According to r²SCAN, AlB2-type NbB2 (+2% [11-20] uniaxial strain, lateral dimensions fixed) has a bulk resistivity at room temperature of 10.9 micro-ohm cm. Experimentally, unstrained NbB2 (hexagonal, P6/mmm) has a resistivity of 32 μΩ cm.
According to GGA-PBEsol, InTi2C MAX phase has a bulk resistivity at room temperature of 11.7 micro-ohm cm. As measured, it has a resistivity of 20 μΩ cm (300 K).
At the GGA-PBEsol level, TiMoC2 [P-3m1, no. 164] shows a bulk resistivity at room temperature of 58.9 micro-ohm cm.
According to r²SCAN, L10 ZnPd [P4/mmm, no. 123] has a bulk resistivity at room temperature of 4.0 micro-ohm cm.
According to GGA-PBEsol, Sn2AgPd2Au [P-3m1, no. 164] has a bulk resistivity at room temperature of 22.9 micro-ohm cm.
At the GGA-PBEsol level, cubic ReO3 [Pm-3m, no. 221] ((001) biaxial strain, ε_∥ = +2.4%, ε_⊥ = 0) (remark: doubtful) shows a bulk resistivity at room temperature of 6.7 micro-ohm cm. Experimentally, unstrained ReO3 (Pm-3m) has a resistivity of 6.95 μΩ cm (300 K).
According to GGA-PBEsol, MoNbZrC2 [R3m, no. 160] has a bulk resistivity at room temperature of 24.1 micro-ohm cm.
According to r²SCAN, AlNbC2 [R-3m] has a bulk resistivity at room temperature of 40.4 micro-ohm cm.
According to GGA-PBEsol, B2 AlCo (+2% [001] uniaxial strain) has a bulk resistivity at room temperature of 4.5 micro-ohm cm. As measured, unstrained AlCo (Pm-3m) has a resistivity of 14 μΩ cm (295 K).
At the GGA-PBEsol level, NbTiC2 [P4/mmm, no. 123] shows a bulk resistivity at room temperature of 16.0 micro-ohm cm.
At the GGA-PBEsol level, W2Ti [I4/mmm, no. 139] shows a bulk resistivity at room temperature of 11.9 micro-ohm cm.
At the r²SCAN level, Pd [Fm-3m, no. 225] (at 8 gigapascals) shows a bulk resistivity at room temperature of 8.2 micro-ohm cm. Experiment gives Pd (Fm-3m) at ambient pressure a resistivity of 11 μΩ cm (bulk value).
According to GGA-PBEsol, rock-salt LaS [Fm-3m] (+2% biaxial strain in the (001) plane, other dimensions held) has a bulk resistivity at room temperature of 16.2 micro-ohm cm. When unstrained LaS (cubic, Fm-3m) is measured, the resistivity is 25 μΩ cm.
At the GGA-PBEsol level, SnAs [I4mm, no. 107] shows a bulk resistivity at room temperature of 9.7 micro-ohm cm. Experiment gives SnAs (Fm-3m) a resistivity of 50 μΩ cm (298 K).
At the GGA-PBEsol level, RuO2 [P4_2/mnm, no. 136] (+1.5% [110] uniaxial strain) shows a bulk resistivity at room temperature of 48.8 micro-ohm cm. Experimentally, unstrained RuO2 (P42/mnm) has a resistivity of 40 μΩ cm (298 K).
At the GGA-PBEsol level, CrB-type TaB shows a bulk resistivity at room temperature of 8.6 micro-ohm cm. As measured, TaB (Cmcm) has a resistivity of 100 μΩ cm (293 K).
At the GGA-PBEsol level, TaNbGe [P3m1] shows a bulk resistivity at room temperature of 27.7 micro-ohm cm.
At the GGA-PBEsol level, face-centered tetragonal In (+3% [100] uniaxial strain) (remark: doubtful) shows a bulk resistivity at room temperature of 8.3 micro-ohm cm. When unstrained In (I4/mmm) is measured, the resistivity is 8.4 μΩ cm (273 K, pure, annealed).
At the GGA-PBEsol level, Ga3Ni2 [P-3m1, no. 164] (biaxially strained by +2% in the (0001) plane) shows a bulk resistivity at room temperature of 8.4 micro-ohm cm.
At the r²SCAN level, L10 NiCu [P4/mmm] shows a bulk resistivity at room temperature of 4.0 micro-ohm cm.
At the GGA-PBEsol level, Al3NiCu [P3m1, no. 156] shows a bulk resistivity at room temperature of 4.9 micro-ohm cm.
At the GGA-PBEsol level, VN [P-62m, no. 189] (at the lattice parameters of TaN) shows a bulk resistivity at room temperature of 48.1 micro-ohm cm. In the lab, unstrained VN (Fm-3m) shows a resistivity of 85 μΩ cm (295 K, handbook value).
According to r²SCAN, NiAs-type NiSe has a bulk resistivity at room temperature of 31.6 micro-ohm cm.
At the r²SCAN level, C15 Rh2La [Fd-3m, no. 227] shows a bulk resistivity at room temperature of 27.2 micro-ohm cm.
At the GGA-PBEsol level, ZrHfCO [P3m1, no. 156] (at the lattice parameters of HfZrCN) shows a bulk resistivity at room temperature of 40.6 micro-ohm cm.
At the GGA-PBEsol level, TaGeSi [P4/nmm, no. 129] (at the lattice parameters of WGeSi) shows a bulk resistivity at room temperature of 8.4 micro-ohm cm. Measurements on unstrained TaGeSi (P6222) find a resistivity of 60 μΩ cm (298 K).
According to r²SCAN, TaZrC2 [P-6m2, no. 187] has a bulk resistivity at room temperature of 60.3 micro-ohm cm.
According to GGA-PBEsol, β-MoB [Cmcm, no. 63] has a bulk resistivity at room temperature of 12.6 micro-ohm cm. In the lab, it shows a resistivity of 24 μΩ cm (β).
At the GGA-PBEsol level, bcc Ta (biaxially strained by +1% in the (001) plane) (remark: doubtful) shows a bulk resistivity at room temperature of 13.0 micro-ohm cm. Experiment gives unstrained Ta (bcc, Im-3m) a resistivity of 12.4 μΩ cm (293 K).
According to r²SCAN, AlB2-type YB2 (biaxially strained by +1.5% in the (10-10) plane) has a bulk resistivity at room temperature of 15.8 micro-ohm cm. In the lab, unstrained YB2 (P6/mmm) shows a resistivity of 39 μΩ cm (298 K).
At the GGA-PBEsol level, NiLuBC [P4/nmm, no. 129] shows a bulk resistivity at room temperature of 16.9 micro-ohm cm.
At the r²SCAN level, Ti2GaC MAX phase [P63/mmc] shows a bulk resistivity at room temperature of 14.3 micro-ohm cm.